{"formula": "monoclinic Fe4ZrBaP4", "sg": "No. 12", "case": "+0.8% biaxial strain in the (100) plane", "xc": "PBE", "DOS near EF (about ±0.2 eV) [states/eV per atom]": 0.626, "total energy per atom referenced to zero strain [meV atom⁻¹]": 1.537, "mean biaxial stress (tension positive) [GPa]": 2.055}
{"formula": "trigonal Mo2NbS3Se3", "sg": "No. 156", "case": "+0.75% biaxial strain in the (0001) plane", "xc": "r2SCAN+D3(BJ)", "DOS near EF (about ±0.2 eV) [states/eV per atom]": 0.283, "total energy per atom referenced to zero strain [meV atom⁻¹]": 1.530, "mean biaxial stress (tension positive) [GPa]": 1.854}
{"formula": "cubic Si4C3Ge", "sg": "No. 215", "xc": "PW91", "remark": "doubtful", "DOS near EF (about ±0.2 eV) [states/eV per atom]": 0.114}
{"formula": "α-SnO", "sg": "P4/nmm", "case": "-2.25% biaxial strain in the (001) plane, other dimensions held", "xc": "PBE+D3(BJ)", "DOS near EF (about ±0.2 eV) [states/eV per atom]": 0.069, "total energy per atom referenced to zero strain [meV atom⁻¹]": 9.986, "mean biaxial stress (tension positive) [GPa]": -4.214}
{"formula": "tetragonal Ni3Co3Ru2", "sg": "No. 115", "xc": "PW91", "DOS near EF (about ±0.2 eV) [states/eV per atom]": 1.538, "spin polarization ratio near the Fermi energy [%]": -6.81, "largest on-site spin moment [Bohr magnetons]": 1.252}
{"formula": "monoclinic NiPtGeSi", "sg": "No. 11", "case": "+4.5% shear strain between [001] and [010]", "xc": "r2SCAN", "DOS near EF (about ±0.2 eV) [states/eV per atom]": 0.350}
{"formula": "fluorite-type Al2Au", "xc": "PBE", "DOS near EF (about ±0.2 eV) [states/eV per atom]": 0.306, "average vF [10⁵ m/s]": 10.96, "Hill shear modulus [GPa]": 38.33, "Young's modulus E in the Hill approximation [GPa]": 102.5, "C11 [GPa]": 139.7, "C12 [GPa]": 87.38}
{"formula": "trigonal Hg3SeTe2", "sg": "No. 164", "case": "on the lattice of Pb3SeTe2", "xc": "r2SCAN", "remark": "doubtful", "DOS near EF (about ±0.2 eV) [states/eV per atom]": 0.618}
{"formula": "tetragonal Zn4BaSi3", "sg": "No. 123", "xc": "r2SCAN+rVV10", "DOS near EF (about ±0.2 eV) [states/eV per atom]": 0.203}
{"formula": "Pb2FeTaO6", "sg": "P4/mmm", "case": "+2.4% biaxial strain in the (001) plane, other dimensions held", "xc": "PBEsol", "remark": "not the ground state", "DOS near EF (about ±0.2 eV) [states/eV per atom]": 0.293, "spin polarization ratio near the Fermi energy [%]": -44.58, "largest on-site spin moment [Bohr magnetons]": 3.239, "mean biaxial stress (tension positive) [GPa]": 8.675, "observed": "unstrained Pb2FeTaO6 (alloy, R3m): ordered moment 3.08 μB (for Fe, 10 K, neutron powder diffraction)"}
{"formula": "cubic GaIn2Tb", "sg": "No. 225", "case": "on the lattice of TbAg2Ga", "xc": "PBE", "DOS near EF (about ±0.2 eV) [states/eV per atom]": 0.792, "average vF [10⁵ m/s]": 5.291, "spin polarization ratio near the Fermi energy [%]": 34.60, "largest on-site spin moment [Bohr magnetons]": 8.225}
{"formula": "tetragonal Nb2LaKO6", "sg": "No. 123", "xc": "optB86b-vdW", "DOS near EF (about ±0.2 eV) [states/eV per atom]": 0.296}
{"formula": "TaNbWC3", "sg": "I4mm", "xc": "rev-vdW-DF2", "DOS near EF (about ±0.2 eV) [states/eV per atom]": 0.397}
{"formula": "tetragonal MoGeSi", "sg": "No. 107", "case": "+1.5% biaxial strain in the (001) plane", "xc": "r2SCAN+rVV10", "remark": "doubtful", "DOS near EF (about ±0.2 eV) [states/eV per atom]": 0.081}
{"formula": "trigonal NbSbBr", "sg": "No. 156", "case": "+1% biaxial strain in the (0001) plane", "xc": "r2SCAN+rVV10", "DOS near EF (about ±0.2 eV) [states/eV per atom]": 0.718, "average vF [10⁵ m/s]": 3.489}
{"formula": "cubic Cu3Sb2P4", "sg": "No. 215", "xc": "PBE", "DOS near EF (about ±0.2 eV) [states/eV per atom]": 0.518}